When In3Al2As5 (space group R3m) is calculated with r²SCAN, the atomic volume is 26 Å³/atom.

We ran GGA-PBEsol on BaAg2As2 (space group #123) and found that its atomic volume is 23 Å³/atom. Experimentally, BaAg2As2 (I4/mmm) has a volume of 23.02 Å³/atom (295 K, diffraction).

When RbVI6 (space group C2/m) is calculated with GGA-PBEsol, the atomic volume is 40 Å³/atom.

We ran r²SCAN on chalcopyrite MgSiAs2 (space group #122) and found that its atomic volume is 23 Å³/atom.

We ran HSE on Al6Pb5 (space group #167) and found that its atomic volume is 27 Å³/atom.

When ZrNiSi (space group P4/nmm) is calculated with rMS-RPBEl, the atomic volume is 15 Å³/atom.

We ran OFR2 on Ga2AlN2P (space group P3m1) and found that its atomic volume is 14 Å³/atom.

We ran PET-MAD-S 1.6+D3(BJ) (machine-learned potential) on ordered In0.5Ga0.5At3 (space group #5) and found that its atomic volume is 39 Å³/atom.

When In5N4P (space group #160) (-2.25% uniaxial deformation along [0001]) is calculated with GFN1-xTB (tight binding), the atomic volume is 19 Å³/atom.

When InAl4N4Sb (space group #160) is calculated with PET-OMat-S (machine-learned potential), the atomic volume is 15 Å³/atom.

When HgZnS2 (space group Pna21) (-1% biaxial strain in the (001) plane) is calculated with optB88-vdW, the atomic volume is 23 Å³/atom.

When Cu3Ga2Al (space group #123) is calculated with MACE-MPA-0 (machine-learned potential), the atomic volume is 14 Å³/atom.